Calculated properties

Formula, Symmetry, Case, Method, Remark, Result, observed
Hf3AuN, Pm-3m, "neutral Au-on-Hf antisite, 40-atom cell, from the pure elements", r2SCAN+D3(BJ)-ATM, -, formation energy 2.56 eV, -
AlBAs₂, "R3m, rhombohedral", "(112̄0)-oriented surface, 5.5 Å thick film", LDA, doubtful: it includes the strain energy of another functional's geometry, surface energy 0.78 J/m², -
Mn2GaGe, I4mm, "(110) surface, 3.8 Å film", HSE06, -, net magnetic moment 1.92 μB per atom, -
calcium vanadium germanide (CaVGe₃), "P6₃/mmc, hexagonal", -, PBEsol, -, volume 18.2 Å³ per atom, -
Na3CoO2, P42/mnm, "(100) surface, 9.3 Å film", r²SCAN, -, net magnetic moment 0.33 μB per atom, -
ceria (CeO₂), "Fm3̄m, cubic", "(1 1 1)-oriented surface, 6.2 Å thick film", r2SCAN-L, -, computed smallest direct gap 1.937 eV, "bulk CeO2 (fluorite, Fm-3m): smallest direct gap = 3.37 eV (powder, diffuse reflectance)"
rhombohedral InSe, -, -, LDA, -, computed widest gap near the Fermi level 0.240 eV; computed gap between filled and empty levels 0.240 eV, "band gap = 1.25 eV (γ, single crystal, 298 K, PL peak energy, exfoliated multilayer flake about 20 nm thick, photoluminescence)"
uranium tungsten boride (UWB₄), "Cmmm, orthorhombic", "point defect Hf_U, 1/4 substitution", HSE12, doubtful, net spin moment of the cell 5.381 μB, -
ordered Na₀.₂₅Li₀.₇₅O, "Cm, monoclinic", -, r2SCANh, -, computed band gap 3.75 eV, -
Ta₅Fe intermetallic, "P4/mmm, tetragonal", -, MS-B86bl, -, net magnetic moment 0.09 μB per atom, -
In₃PAs₂, "Imm2, orthorhombic", "(1 0 0)-oriented surface, 6.4 Å thick film", SevenNet-0 (machine-learned potential), -, surface energy 0.45 J/m², -
hafnium tin sulfide (HfSnS₄), "C2/m, monoclinic", "point defect As_S (next to 2 Hf and 1 Sn), 1/24 substitution", HSE06+D3(BJ), -, computed widest gap near the Fermi level 0.506 eV; computed gap between filled and empty levels 0.506 eV; net spin moment of the cell 1 μB; largest spin moment on one atom 0.437 μB, -
InGa2As3, Pmm2, "neutral As-on-In antisite, 24-atom cell", PBEsol, doubtful, net spin moment of the cell 0.183 μB; largest spin moment on one atom 0.022 μB, -
strontium scandium niobium oxide (Sr₂ScNbO₆), "C2/m, monoclinic", "point defect F_O (5-fold site), 1/24 substitution", r²SCAN, -, lattice constant a 9.883 Å; lattice constant b 5.701 Å; lattice constant c 5.732 Å; mean distance from the doped site to its 2 nearest neighbours 2.190 Å; change in volume per atom 0.585 %, -
Co₃CuAl₂ intermetallic, "P4mm, tetragonal", "point defect V_Al (q = 0) (next to 4 Al, 9 Co and 1 Cu), supercell size: 24 atoms, reference: pure elements", PET-OMat-S (machine-learned potential), -, formation energy 2.98 eV, -
Fe3Si4, C2/m, -, SevenNet-l3i5 (machine-learned potential), -, lowest optical phonon at the zone centre (negative if imaginary) 164.5 cm⁻¹, -
Ca₂Au₁₀AlGa intermetallic, "P4̄m2, tetragonal", -, HSE06, -, density of states within about 0.4 eV of the Fermi level 0.256 states/eV per atom, -
scandium cobalt titanium silicide (ScCoTiSi₂), "C2/m, monoclinic", "point defect Mn_Co, 1/6 substitution", PET-OMat-S (machine-learned potential), -, substitution energy 0.62 eV, -
chalcopyrite LiAlTe₂, -, -, r²SCAN, -, volume 30.2 Å³ per atom, -
Ca₂MgAg₄Al₃ intermetallic, "P4̄m2, tetragonal", "point defect Ti_Ca, 25% Ti doping", PBEsol, -, density of states within about 0.4 eV of the Fermi level 0.497 states/eV per atom; spin polarisation near the Fermi level 0.51 %; net spin moment of the cell 0.493 μB; largest spin moment on one atom 0.409 μB, -
titanium germanide (Ti₅Ge), "Cmmm, orthorhombic", "(0 1 0)-oriented surface, 12.7 Å thick film", HSE06, doubtful: it includes the strain energy of another functional's geometry, surface energy 2.24 J/m², -
NiPt₅Al₂ intermetallic, "I4/mmm, tetragonal", -, PET-OMat-S (machine-learned potential), -, volume 14.5 Å³ per atom, -
NiBi4, P4/nbm, -, PET-OMat-S (machine-learned potential), -, formation energy 0.06 eV per atom, -
Ba₃MnSb₂O₆, "P3̄m1, trigonal", "(101̄0)-oriented surface, 10.0 Å thick film", PBEsol, -, mean distance to the nearest neighbour 2.113 Å; distance between the film's outermost nuclei 9.106 Å; shortest distance between two atoms 1.916 Å, -